monoclinic Mo1 O4 W1 (Pc)
functional: PBE
mean density of states in a window of roughly ±0.4 eV centred on EF: 0.363 states/eV per atom

cubic SrTiO3 (Pm-3m), -1% biaxial strain in the (001) plane
functional: GW (G0W0 from PBE)
theoretical Eg (direct): 3.607 eV
experimental value: unstrained SrTiO3 (Pm-3m): smallest direct gap 3.85 eV (spectroscopic ellipsometry at room temperature)

tetragonal Si2 Tc2 Th1 (I4/mmm), -0.8% biaxial strain in the (001) plane
functional: r2SCAN
lowest zone-center optical phonon frequency (negative if imaginary): 79.55 1/cm

trigonal Al2 Ca1 Si2 (P-3m1)
functional: PBEsol+D3
mean density of states in a window of roughly ±0.2 eV centred on EF: 0.146 states/eV per atom

monoclinic As2 Nb3 P2 Ta1 (Cm)
functional: MACE-MPA-0 (machine-learned potential)
arithmetic mean of the Voigt and Reuss shear moduli: 107.4 GPa
aggregate Young's modulus Y (VRH): 272.6 GPa

S2 W1, 2D slab
functional: HSE06
ionization potential: 6.08 eV

orthorhombic K1 O1 Se1 V1 (Pmm2)
functional: SevenNet-0 (machine-learned potential)
remark: doubtful: it relaxed to a cell whose proportions differ from the given one's by over 8%
cell volume per atom: 23.5 Å³ per atom

tetragonal Nb1 O6 Pb2 Sn1 (I4/m)
functional: MACE-MPA-0 (machine-learned potential)
cell volume per atom: 14.0 Å³ per atom

cubic Li3Bi, -1.5% uniaxial strain along [111]
functional: PBE+D3(BJ)
me*: 0.34 m₀

monoclinic La3 N5 Sc2 (C2/m), +0.5% biaxial strain in the (001) plane
functional: PBEsol
cell volume per atom: 15.4 Å³ per atom

rhombohedral Mn1 S1 Se1 Zn1 (R3m)
functional: PET-OMat-S (machine-learned potential)
arithmetic mean of the Voigt and Reuss shear moduli: 25.15 GPa
aggregate Young's modulus Y (VRH): 67.25 GPa
elastic modulus C11: 104.3 GPa
elastic modulus C12: 46.47 GPa
elastic modulus C13: 47.60 GPa
elastic modulus C33: 130.8 GPa

monoclinic Co2 Ni3 Si10 (C2/m), -1% biaxial strain in the (001) plane
functional: LDA
theoretical Eg: 0.00 eV

monoclinic Ir2 Pd1 Ru1 Si8 (P2/m), at 2.5 GPa
functional: PBE
lattice constant a: 6.914 angstrom
b-axis lattice constant: 4.073 angstrom
unit-cell parameter c: 6.969 angstrom
density: 7.328 g/cc
mean NN distance: 2.449 angstrom
average distance from the Pd site to its 8 nearest neighbors: 2.496 angstrom

monoclinic Al6 Hf1 O12 Sr1 (C2)
functional: SevenNet-l3i5+D3(BJ) (machine-learned potential)
remark: without LO-TO splitting
highest optical phonon frequency at Γ: 1000 1/cm

tetragonal Co1 Ni1 Ru2 Si8 (P4mm), at 6 GPa
functional: PBE
theoretical Eg: 0.00 eV

hexagonal Mo1 S1 Se1 (P-6m2)
functional: PBE
me*: 0.65 m₀